{"compound": "Ni5Sn2", "space_group": "P4/mmm", "method": "DFT (r2SCAN)", "second-order elastic constant C33 [GPa]": 203.1, "second-order elastic constant C44 [GPa]": 85.34, "Poisson's ratio (Hill)": 0.344, "isotropic aggregate VP [km/s]": 5.033, "transverse sound velocity vt of the polycrystalline aggregate [km/s]": 2.452, "θD from the mean sound velocity [K]": 340.9}
{"compound": "Sc3ZrAu2", "space_group": "P4/mmm", "method": "DFT-PBEsol", "second-order elastic constant C33 [GPa]": 120.3, "second-order elastic constant C44 [GPa]": 58.68, "Poisson's ratio (Hill)": 0.309, "isotropic aggregate VP [km/s]": 4.219, "transverse sound velocity vt of the polycrystalline aggregate [km/s]": 2.219, "θD from the mean sound velocity [K]": 271.6}
{"compound": "Cu4S3Se", "space_group": "P-4m2", "method": "DFT-PBEsol", "second-order elastic constant C33 [GPa]": 102.7, "second-order elastic constant C44 [GPa]": 22.68, "Poisson's ratio (Hill)": 0.427, "isotropic aggregate VP [km/s]": 4.702, "transverse sound velocity vt of the polycrystalline aggregate [km/s]": 1.679, "θD from the mean sound velocity [K]": 218.6}
{"compound": "Zr3TaIn2C2", "space_group": "P3m1", "method": "DFT (r2SCAN)", "second-order elastic constant C33 [GPa]": 240.1, "second-order elastic constant C44 [GPa]": 93.35, "Poisson's ratio (Hill)": 0.231, "isotropic aggregate VP [km/s]": 5.525, "transverse sound velocity vt of the polycrystalline aggregate [km/s]": 3.267, "θD from the mean sound velocity [K]": 414.3}
{"compound": "VTaCS2", "space_group": "P3m1", "method": "HSE06+D3(BJ)", "second-order elastic constant C33 [GPa]": 122.0, "second-order elastic constant C44 [GPa]": 36.47, "Poisson's ratio (Hill)": 0.214}
{"compound": "NaZnBiSb", "space_group": "I4/mmm", "method": "DFT (r2SCAN)", "second-order elastic constant C33 [GPa]": 21.20, "second-order elastic constant C44 [GPa]": 4.54, "Poisson's ratio (Hill)": 0.336, "isotropic aggregate VP [km/s]": 2.524, "transverse sound velocity vt of the polycrystalline aggregate [km/s]": 1.255, "θD from the mean sound velocity [K]": 137.9}
{"compound": "Y3NiAg2", "space_group": "P4/mmm", "method": "DFT (r2SCAN)", "second-order elastic constant C33 [GPa]": 114.5, "second-order elastic constant C44 [GPa]": 29.34, "Poisson's ratio (Hill)": 0.324, "isotropic aggregate VP [km/s]": 4.189, "transverse sound velocity vt of the polycrystalline aggregate [km/s]": 2.136, "θD from the mean sound velocity [K]": 253.5}
{"compound": "Zr6RuCd2", "space_group": "P-62m", "method": "DFT-PBEsol", "second-order elastic constant C33 [GPa]": 132.0, "second-order elastic constant C44 [GPa]": 36.16, "Poisson's ratio (Hill)": 0.355, "isotropic aggregate VP [km/s]": 4.366, "transverse sound velocity vt of the polycrystalline aggregate [km/s]": 2.071, "θD from the mean sound velocity [K]": 252.0}
{"compound": "Ra2Sr2SiGe", "space_group": "P-4m2", "system": "constrained to the Ba2Sr2SiGe lattice", "method": "DFT (r2SCAN)", "second-order elastic constant C33 [GPa]": 58.41, "second-order elastic constant C44 [GPa]": 7.39, "Poisson's ratio (Hill)": 0.316, "isotropic aggregate VP [km/s]": 2.977, "transverse sound velocity vt of the polycrystalline aggregate [km/s]": 1.543, "θD from the mean sound velocity [K]": 150.0}
{"compound": "germanium disulfide-II", "measured": "GeS2 (amorphous): Debye temperature 170 K (low-temperature limit)", "method": "DFT-PBEsol", "second-order elastic constant C33 [GPa]": 41.09, "second-order elastic constant C44 [GPa]": 25.50, "Poisson's ratio (Hill)": 0.230, "isotropic aggregate VP [km/s]": 3.538, "transverse sound velocity vt of the polycrystalline aggregate [km/s]": 2.095, "θD from the mean sound velocity [K]": 241.6}
{"compound": "RbHgTlCl6", "space_group": "P312", "system": "constrained to the CsHgTlCl6 lattice", "method": "DFT-PBEsol", "second-order elastic constant C33 [GPa]": 10.87, "second-order elastic constant C44 [GPa]": 3.26, "Poisson's ratio (Hill)": 0.352, "isotropic aggregate VP [km/s]": 2.001, "transverse sound velocity vt of the polycrystalline aggregate [km/s]": 0.956, "θD from the mean sound velocity [K]": 98.49}
{"compound": "Ta5CoSi2", "space_group": "P-4m2", "method": "hybrid DFT (HSE06)", "second-order elastic constant C33 [GPa]": 463.2, "second-order elastic constant C44 [GPa]": 33.37, "Poisson's ratio (Hill)": 0.342, "isotropic aggregate VP [km/s]": 4.811, "transverse sound velocity vt of the polycrystalline aggregate [km/s]": 2.358, "θD from the mean sound velocity [K]": 315.4}
{"compound": "CdCrRh2", "space_group": "P4/mmm", "method": "DFT (r2SCAN)", "remark": "doubtful: a missing or small moment may come from starting with too little spin, or none", "second-order elastic constant C33 [GPa]": 279.4, "second-order elastic constant C44 [GPa]": 98.36}
{"compound": "Mo2Co5NiAl4", "space_group": "I4/mmm", "method": "DFT (r2SCAN)", "second-order elastic constant C33 [GPa]": 282.5, "second-order elastic constant C44 [GPa]": 170.5, "Poisson's ratio (Hill)": 0.266, "isotropic aggregate VP [km/s]": 7.058, "transverse sound velocity vt of the polycrystalline aggregate [km/s]": 3.985, "θD from the mean sound velocity [K]": 580.1}
{"compound": "Y2AgZn4Ga3", "space_group": "P-4m2", "method": "DFT (r2SCAN)", "second-order elastic constant C33 [GPa]": 146.7, "second-order elastic constant C44 [GPa]": 46.34, "Poisson's ratio (Hill)": 0.280, "isotropic aggregate VP [km/s]": 4.656, "transverse sound velocity vt of the polycrystalline aggregate [km/s]": 2.575, "θD from the mean sound velocity [K]": 324.5}
{"compound": "CO2 (carbon dioxide)", "space_group": "P4_2/mnm", "measured": "CO2 (Pa-3): Poisson's ratio 0.26 (80 K)", "method": "r2SCAN+D3(BJ)", "second-order elastic constant C33 [GPa]": 14.76, "second-order elastic constant C44 [GPa]": 8.46, "Poisson's ratio (Hill)": 0.284}
{"compound": "NbTi2SnS8", "space_group": "P3m1", "method": "rVV10", "second-order elastic constant C33 [GPa]": 43.62, "second-order elastic constant C44 [GPa]": 6.37, "Poisson's ratio (Hill)": 0.281}
{"compound": "PbO (lead(II) oxide)", "space_group": "P6_3mc", "method": "rev-vdW-DF2", "second-order elastic constant C33 [GPa]": 25.96, "second-order elastic constant C44 [GPa]": 8.00, "Poisson's ratio (Hill)": 0.416}
{"compound": "Ba4RhAg3", "space_group": "R-3m", "method": "hybrid DFT (HSE06)", "second-order elastic constant C33 [GPa]": 46.73, "second-order elastic constant C44 [GPa]": 12.35, "Poisson's ratio (Hill)": 0.347, "isotropic aggregate VP [km/s]": 2.436, "transverse sound velocity vt of the polycrystalline aggregate [km/s]": 1.178, "θD from the mean sound velocity [K]": 123.4}
{"compound": "La3CuTiS7", "space_group": "P6_3", "method": "DFT (r2SCAN)", "second-order elastic constant C33 [GPa]": 81.11, "second-order elastic constant C44 [GPa]": 30.79, "Poisson's ratio (Hill)": 0.300, "isotropic aggregate VP [km/s]": 4.781, "transverse sound velocity vt of the polycrystalline aggregate [km/s]": 2.557, "θD from the mean sound velocity [K]": 298.5}
{"compound": "NbCo3Al2", "space_group": "P4/mmm", "method": "DFT-PBEsol", "second-order elastic constant C33 [GPa]": 323.7, "second-order elastic constant C44 [GPa]": 135.2, "Poisson's ratio (Hill)": 0.268, "isotropic aggregate VP [km/s]": 6.918, "transverse sound velocity vt of the polycrystalline aggregate [km/s]": 3.897, "θD from the mean sound velocity [K]": 563.2}
{"compound": "Ti2MnPt2CuIn2", "space_group": "P-4m2", "system": "constrained to the Ti2MnPt2CuAl2 lattice", "method": "DFT-PBEsol", "second-order elastic constant C33 [GPa]": 295.1, "second-order elastic constant C44 [GPa]": 130.5, "Poisson's ratio (Hill)": 0.410, "isotropic aggregate VP [km/s]": 5.316, "transverse sound velocity vt of the polycrystalline aggregate [km/s]": 2.080, "θD from the mean sound velocity [K]": 292.9}
{"compound": "Pb2GeBr6", "space_group": "R-3m", "method": "rVV10", "second-order elastic constant C33 [GPa]": 23.88, "second-order elastic constant C44 [GPa]": 8.41, "Poisson's ratio (Hill)": 0.309}
{"compound": "RbKNaAs", "space_group": "P6_3mc", "method": "DFT (LDA)", "second-order elastic constant C33 [GPa]": 28.40, "second-order elastic constant C44 [GPa]": 9.77, "Poisson's ratio (Hill)": 0.253, "isotropic aggregate VP [km/s]": 3.355, "transverse sound velocity vt of the polycrystalline aggregate [km/s]": 1.929, "θD from the mean sound velocity [K]": 202.5}